Simulation summary

## Li₂ZnSi (P6₃/mmc)
r2SCAN+rVV10, for the best-conducting or the mean polarisation results
Epl of the lowest plasmon mode (best-conducting or average polarization): 0.91 eV

## Th₂PaPt₄ (I4̄2d)
r2SCAN results
ΔEf: -1.18 eV/atom

## GaCrO₃ (R3c)
r2SCAN+U+rVV10 results
m*_DOS,e: 3.11 m0
smallest splitting between the lowest and next conduction bands near the conduction band minimum: 0.38 eV
m*e along the lightest axis: 1.85 m0
m*e along the heaviest axis: 2.92 m0
CB to CB+1 separation ΔE at the CBM k-point: 0.58 eV
valence-band DOS effective mass: 5.46 m0

## CsZnPS₄ (I4̄)
r2SCAN+rVV10 results
mean refractive index change per unit pressure: 64.16 10⁻³ per GPa
maximum M2 (longitudinal acoustic mode): 143.95 10⁻¹⁵ s³/kg
Brillouin figure (n⁷p²/ρv)_max: 1066 10⁻⁹ m² s/kg

## CuGa₂Se₃I (Cm)
HSE06 results
computed Eg^dir: 1.62 eV

## chalcopyrite MgSiAs₂ (I4̄2d)
r2SCAN+rVV10 results
V/N: 23.2 Å3/atom

## KLaNb₄O₁₂ (Pm)
r2SCAN results
V/N: 13.8 Å3/atom

## Zn₂GeSe₂S₂ (Fmm2)
r2SCAN with independent particles and HSE06's gap, where absorption reaches 1 per μm results
absorption onset (α = 1 μm⁻¹): 3.10 eV

## ScOF (Pca2₁)
HSE06, on the structure from r2SCAN results
ε∞ (HSE06): 3.31

## Sr₂H₂(BH₄)I (R3m)
r2SCAN results
density ρ: 3.13 g/cm³
formation energy with respect to competing phases: 38 meV atom⁻¹
crystal binding energy relative to isolated atoms: 3.21 eV/atom

## NaTc₃O₉ (P3̄m1)
PBEsol results
ΔEf: -1.55 eV/atom

## Nb₂GeB₂ (P6̄m2)
a learned potential, on a structure that the potential relaxed and DFT didn't results
MLIP-relaxed volume (no DFT relaxation): 12.22 Å3/atom
ΔEf with both energy and relaxation from an ML potential instead of DFT: -0.685 eV/atom
energy relative to competing phases from a machine-learning potential, on a geometry optimized with the potential but not with DFT: 20 meV atom⁻¹

## Al₄Si₉P₃ (P4̄m2)
r2SCAN results
V/N: 20.6 Å3/atom

## RbInTe₂ (I4/mcm)
r2SCAN+rVV10 results
computed energy gap: 1.40 eV

## Nb4CuSn2B (I4/mcm)
PBEsol results
V/N: 16.3 Å3/atom

## Ba₃Mn₂Cd₄Sb₆ (C2/m)
r2SCAN+rVV10, averaged at 300 K results
avg. mh*: 0.30 m0

## AsTeI (P3m1)
optB86b-vdW results
V/N: 31.6 Å3/atom

## TlGaNH (P3m1), spin-paired calculation
HSE06+D3 results
V/N: 15.6 Å3/atom

## MoO2Cl2·H2O (Pmn21)
r2SCAN+rVV10 results
V/N: 15.0 Å3/atom
lab value: volume = 15.51 Å³/atom (diffraction)

## In₄GeSiS₄ (P3̄m1)
a calculation of effective masses (r2SCAN on HSE06's structure, without spin-orbit coupling) results
larger of mean me* and mean mh* at the r²SCAN level: 0.54 m0

## VO₂F (Cc)
r2SCAN results
density ρ: 3.44 g/cm³
crystal binding energy relative to isolated atoms: 5.45 eV/atom

## Sr₂GaHf₂N₅ (P3m1)
r2SCAN with spin-orbit coupling results
overall single-axis fraction of the CBM spin texture (r2SCAN): 37 %
r2SCAN VBM valley splitting: 0.000 meV

## Tl₆In₆Se₁₁S (C2/m)
r2SCAN+rVV10 results
V/N: 26.3 Å3/atom

## AcSbTe₃Se (P4/nmm)
r2SCAN+rVV10 results
hyperbolic bandwidth: 2.67 eV
CIELAB chroma: 9
CIELAB L*: 85
a* (+ red, − green): 1
CIELAB b*: 9
lowest plasma energy ħω_p over all polarisations: 0.28 eV

## FeOCl-type ZrNI
r2SCAN+rVV10 results
net magnetization: 0.00 μ_B/atom

## KLiZnS₂ (I4̄m2)
DD-r2SCANH with spin-orbit coupling results
computed energy gap: 4.66 eV

## BaB₂S₄ (P4/nbm), temperature: 300
r2SCAN+rVV10 results
largest eigenvalue of κ_lat (r2SCAN, phonon BTE, T = 300 K): 19.69 W/(m K)
vdW-corrected r2SCAN phonon thermal conductivity κph in the direction of poorest heat conduction at 300 K: 3.18 W/(m K)
lattice thermal conductivity anisotropy κ_max/κ_min at 300 K (dispersion-corrected r2SCAN): 6.2
isotopically pure average lattice thermal conductivity at 300 K (r2SCAN, BTE): 9.12 W/(m K)
mode-averaged phonon linewidth normalized by frequency at 300 K in r2SCAN with van der Waals corrections: 1.5 %
off-diagonal fraction κOD/κL at 300 K (BTE, r2SCAN): 2 %

## ScGaCl4 (P2/c)
r2SCAN+D4 results
V/N: 26.9 Å3/atom

## CaPtSi (F-43m)
r2SCAN results
ΔEf: -0.53 eV/atom

## VO₂(ClO₂) (P2₁)
r2SCAN, of the electrons alone, at long wavelengths results
birefringence δ: 0.736
refractive index (RI): 2.113

## Y₂Cu (Pnma)
r2SCAN results
ΔEf: -0.16 eV/atom

## InThSe (P4/nmm)
r2SCAN results
ΔEf: -1.25 eV/atom